Crystal, Symmetry, Case, lab value, Functional, Remark, Result
Ti4RhCo, P4/mmm, "neutral Rh-on-Co antisite, 24-atom cell", -, HISS, doubtful, net μ_spin per cell 1.752 μ_B; maximum spin magnetic moment on a single atom 1.645 μ_B
TaIr2Ga, I4/mmm, "(100) facet, 6.0 Å thick layer", -, PET-MAD-S 1.6 (machine-learned potential), -, surface energy γ 2.7 J/m^2
In4Ga2PAs5, P1, "Hg substituting for In (site 1 of 4), 1 in 12", -, HSE06, -, calculated largest energy gap near the Fermi level 0.436 eV; calculated electronic gap between occupied and empty levels 0.000 eV
orthorhombic LaTiO3, Pnma, -, "a = 5.607, b = 7.918, c = 5.625 Å (orthorhombic GdFeO3-type perovskite, 298 K, Pnma setting, diffraction, on the paper's own axes)", r²SCAN, -, a-axis length 5.604 Å; cell length b 7.883 Å; c-axis length 5.560 Å; mass per unit volume 6.348 g cm⁻³; ⟨dNN⟩ 2.100 Å; shortest interatomic distance d_min 2.002 Å
Hf2N, Pnnm, "(001) facet, 8.0 Å thick layer", -, optB88-vdW, doubtful: it includes the strain energy of another functional's geometry, surface energy γ 2.5 J/m^2
ZnCN2, I-42d, "point defect Cd_{Zn}, substitution level 1/12", -, r²SCAN+D4, -, substitution energy E_sub 0.8 eV
La4RuCu3, Pmm2, -, -, r²SCAN+SOC, -, mean density of states in a window of roughly ±0.4 eV centred on EF 0.801 states/eV per atom
LuLaO2, R-3m, "(11-20) facet, 5.1 Å thick layer", -, WC, doubtful: it includes the strain energy of another functional's geometry, surface energy γ 1.8 J/m^2